Computed values

HSE03 gives β-indium monoselenide (P6₃/mmc, #194) (-4.5% biaxial strain in the (0001) plane) a calculated width of the largest electronic gap close to EF of 1.796 eV and a calculated HOMO-LUMO gap of 1.796 eV. In experiments on InSe (P63/mmc), the band gap is 1.34 eV (as the energy of the lowest free exciton, at 17 K, by optical absorption, on a single crystal).
DFT (PBE) gives Fe3PdN (Pm-3m) a D(E) averaged from about 0.4 eV below to about 0.4 eV above EF of 0.906 states/eV per atom, a near-EF spin polarization of -53.45 % and a maximum site-projected spin moment of 2.515 μB.
DFT (PBE) predicts that rhombohedral Ti₂CN (R3̄m, #166) has a V/N of 10 Å^3/atom.
DFT (r2SCAN) gives a (001) thin film of lead (~7 Å thick) a workfunction of 3.8 eV.
DFT (r2SCAN) gives a (111) thin film of zirconium (thickness ≈ 10 Å, Ta substituted for the outermost Zr) a D(E) averaged from about 0.2 eV below to about 0.2 eV above EF of 1.668 states/eV per atom.
MACE-MPA-0+D3(BJ) (machine-learned potential) predicts that ScSiGeNbO8 (I-4m2) has a V/N of 11 Å^3/atom.
RPBE gives cubic KAg₃ (Pm3̄m, #221) a D(E) averaged from about 0.4 eV below to about 0.4 eV above EF of 0.380 states/eV per atom.
vdW-DF-cx predicts that a 2D form of orthorhombic Mo₂SeTe₃ (Pmn2₁, #31) (2L) has a calculated direct band gap of 0.905 eV.
PBE+D3 predicts that a substitutional Ga impurity at the Sn site (12-fold site) in orthorhombic Ag₃Cd₃Sn₂ (Pmm2, #25) (25% Ga doping) has a D(E) averaged from about 0.4 eV below to about 0.4 eV above EF of 0.320 states/eV per atom.
DFT (PBEsol) predicts that monoclinic Cr₂Ti₂HfZrN₆ (C2, #5) has a calculated E_gap of 0.0 eV.
DFT (PBEsol) gives a (112̄0)-oriented rhombohedral PbSnTe₂ surface (R3̄m, #166) (4.5 Å thick layer) an electron affinity χ of 3.7 eV.
DFT (PBE) gives a (112̄0)-oriented hexagonal AuAg surface (P6̄m2, #187) (10.2 Å thick layer) an average nearest-neighbor distance of 2.843 Å, a film thickness measured between the outermost atomic centers of 8.729 Å and a closest atom–atom distance of 2.780 Å.